Ba₃Ni₂O₁₂P₂Sr [P-4m2, No. 115] by r²SCAN -> energy of formation -2.24 eV per atom
Ag₂Au₆CaSr₃ [F222, No. 22] by GGA-PBEsol -> computed band gap 0.00 eV
Al₂Co₃ [P4/mmm, No. 123], (001) in-plane biaxial strain of +1.5% by LDA (VWN) -> density of states within about 0.2 eV of the Fermi level 0.766 states/eV per atom, spin polarisation near the Fermi level -41.25 %, largest spin moment on one atom 1.758 μB
monoclinic wolframite-type copper tungstate by PBEsol+SOC (remark: not the ground state) -> density of states within about 0.4 eV of the Fermi level 0.290 states/eV per atom, largest spin moment on one atom 0.587 μB, largest orbital moment on one atom, in size 0.049 μB [experiment: CuWO4 (P-1): ordered moment 0.67 μB (for Cu)]
BaSrRh2O6 [P3m1], +2.4% biaxial strain in the (0001) plane by r²SCAN -> volume 14.6 Å³ per atom
A15 GeV₃ by HSE -> volume 13.1 Å³ per atom [experiment: volume 13.61 Å³/atom (diffraction)]
AuCaCdGe₂ [I-4m2, No. 119] by GGA-PBEsol -> energy of formation -0.39 eV per atom
Fe₂O₉Sr₃Ti [P4/mmm, No. 123] by r²SCAN -> lattice constant a 3.865 Å, lattice constant c 11.58 Å, density 5.436 g/cm³, mean distance to the nearest neighbour 2.081 Å
Cu₆Rh [Fmmm, No. 69] by MACE-MPA-0 (machine-learned potential) (remark: without LO-TO splitting) -> top optical phonon 239 cm⁻¹
Al₂GeN₄Zn [Pm, No. 6] by r²SCAN -> computed band gap 2.00 eV
Cs₂H₄Ni [I4/mmm, No. 139] by HSE -> computed band gap 2.81 eV
AlCu₂InO₄ [R-3m, No. 166] by CAM-B3LYP -> computed smallest direct gap 6.361 eV, shear modulus (Hill average) 52.69 GPa, Young's modulus (Hill average) 142.2 GPa, elastic constant C11 212.1 GPa, elastic constant C12 97.46 GPa, elastic constant C13 102.8 GPa
ICl₃ (iodine trichloride) [P-1, No. 2] by HSE06+D3 -> computed band gap 2.92 eV
GaLaNi₂ [P6₃/mmc, No. 194] by HISS -> computed band gap 0.00 eV
FHMg [P4/nmm, No. 129] by GGA-PBEsol -> energy of formation -1.77 eV per atom
O₆ScY₃ [R-3, No. 148], +4.5% strain applied along the [0001] axis by HSE -> computed smallest direct gap 5.960 eV, energy relative to the unstrained cell 12.11 meV/atom, uniaxial stress, positive in tension 6.473 GPa